| Crystal | Space group | System | expt. | Functional | Remark | Result |
|---|---|---|---|---|---|---|
| CrFe₄As₂ | P4₂/mnm, No. 136 | - | - | DFT (PBE) | - | formation enthalpy 0.02 eV per atom |
| ordered In₀.₇₅Al₀.₂₅Sb | P3m1, No. 156 | - | - | MS2 | - | calculated band gap 0.39 eV |
| SnSi7 | Amm2 | - | - | DFT (r2SCAN) | - | maximum first-shell bond length around tin 2.534 Å |
| Zr₃S₅Se | P3m1, No. 156 | - | - | HSE06@PBE | - | calculated minimum direct band gap 2.083 eV |
| Ti₂RuFeO₆ | R3, No. 146 | uniaxial strain ∥ [11-20]: -0.75% | - | DFT (PBEsol) | - | volume 9.6 Å^3/atom |
| PtAg₂H₂ | Immm, No. 71 | uniaxial strain ∥ [010]: +1.5% | - | DFT (PBEsol) | - | electronic density of states near the Fermi level (within about 0.2 eV) 0.153 states/eV per atom; strain energy 0.212 meV per atom; stress along the uniaxial loading direction (positive for tension) 0.398 GPa |
| MoW3Se6Te2 | - | sheet, +2% uniaxial strain in its plane, at right angles to a shortest lattice vector | - | DFT (PBEsol) | doubtful | ionisation energy 4.86 eV |
| ordered Mg₀.₅Hg₀.₅Se₀.₇₅Te₀.₂₅ | Pm, No. 6 | in the unit cell of Cd₂Hg₂Se₃Te | - | HSEsol | - | calculated minimum direct band gap 0.810 eV |
| strontium titanate | P4mm, No. 99 | - | SrTiO3 (perovskite, Pm-3m): band gap 3.25 eV (ellipsometry) | DFT-LDA | - | calculated band gap 1.80 eV |
| ScGaO₃ | R3c, No. 161 | - | - | DFT (PBE) | - | density ρ 4.902 g cm⁻³; mean NN distance 1.980 Å; a 5.230 Å; c lattice constant 13.96 Å; mean distance d_avg of the 6 nearest atoms from the Ga site 2.053 Å |
| CsCl-type HfCo | - | - | - | DFT (PBEsol) | not the ground state; doubtful | transverse sound velocity vt of the polycrystalline aggregate 1.906 km/s; Debye characteristic temperature from elastic data 259.5 K |
| Ba₂CoB₂O₆ | C2/m, No. 12 | - | - | PBE+U | - | formation enthalpy -2.81 eV per atom |